How well do first-principles methods describe RbFeO2 (Pbca)?

Volume: calculated: r2SCAN+U 16.84 Å³/atom | lab: 16.86 Å³/atom (298 K, diffraction)